{"compound": "Cd3SSeTe", "space_group": "P3m1", "method": "PET-OMat-S (machine-learned potential)", "volume [Å³ per atom]": 30.7}
{"compound": "magnesium monoxide", "system": "+3% biaxial strain parallel to (001)", "method": "DFT (PBEsol)", "m_h* (harmonic average over directions) [m₀]": 0.809, "strain energy [meV per atom]": 15.08, "mean in-plane stress σ_∥ (positive = tensile) [GPa]": 8.309}
{"compound": "GaAlB2N4", "space_group": "Cm", "system": "-2.4% biaxial strain in the (001) plane", "method": "DFT (PBEsol)", "volume [Å³ per atom]": 8.0}
{"compound": "LiC", "space_group": "Immm", "system": "+4.5% biaxial strain parallel to (001)", "method": "MACE-MPA-0 (machine-learned potential)", "volume [Å³ per atom]": 12.3, "experimental value": "unstrained LiC (Immm): volume = 11.99 Å³/atom (diffraction)"}
{"compound": "ordered Ta0.4Nb0.6C", "space_group": "P-6m2", "method": "DFT (PBEsol)", "E_form [eV per atom]": -0.23}
{"compound": "Ge", "system": "sheet", "method": "r2SCAN meta-GGA", "DOS near E_F (about ±0.2 eV) [states/eV per atom]": 0.092, "mean in-plane stiffness (2D Young's modulus) [N/m]": 57.53}
{"compound": "PdAg4Cd2In", "space_group": "R-3m", "system": "at 3 GPa", "method": "PET-OMat-S (machine-learned potential)", "volume [Å³ per atom]": 18.3}
{"compound": "IrTiSr2S6", "space_group": "I4/m", "method": "DFT-LDA", "remark": "doubtful: it includes the strain energy of another functional's geometry", "E_form [eV per atom]": -1.34}
{"compound": "MgZnO2", "space_group": "Pmc21", "method": "r2SCAN meta-GGA", "remark": "without LO-TO splitting", "highest-frequency Γ mode without LO–TO splitting [cm⁻¹]": 558}
{"compound": "rhombohedral Sb", "space_group": "R-3m", "method": "revTPSS", "remark": "doubtful", "DOS near E_F (about ±0.4 eV) [states/eV per atom]": 0.166}
{"compound": "Y2LuN3", "space_group": "Immm", "method": "DFT (PBE)", "volume [Å³ per atom]": 14.4}
{"compound": "CuAu-ordered GaAs0.5Sb0.5", "space_group": "P-4m2", "method": "r2SCAN meta-GGA", "Debye characteristic temperature from elastic data [K]": 302.9}
{"compound": "AlGaIn2Sc4N8", "space_group": "Cm", "system": "under uniaxial strain of +4.5% in the [010] direction, other dimensions fixed", "method": "DFT (PBEsol)", "m_h* (harmonic average over directions) [m₀]": 0.566, "strain energy [meV per atom]": 24.94, "tension-positive uniaxial stress [GPa]": 15.65}
{"compound": "PdCoFe2", "space_group": "Pmmm", "method": "EAM (force field)", "Voigt–Reuss–Hill shear modulus [GPa]": 43.42, "E_VRH [GPa]": 119.1, "Poisson's ratio (Hill)": 0.372, "polycrystalline longitudinal elastic wave velocity v_l [km s⁻¹]": 4.799, "transverse wave speed c_T in a polycrystalline solid [km s⁻¹]": 2.169, "Debye characteristic temperature from elastic data [K]": 314.1}
{"compound": "ordered WSe1.5S0.5", "system": "free-standing 2D crystal", "method": "PW91", "m_h* (harmonic average over directions) [m₀]": 0.439}
{"compound": "AuBNI", "space_group": "P3m1", "method": "rev-vdW-DF2", "mass per unit volume [g/cm3]": 7.718, "⟨d_NN⟩ [Å]": 1.876, "cell parameter a [Å]": 3.711, "length of lattice vector c [Å]": 6.292, "average distance from the I site to its 3 nearest neighbors [Å]": 2.557}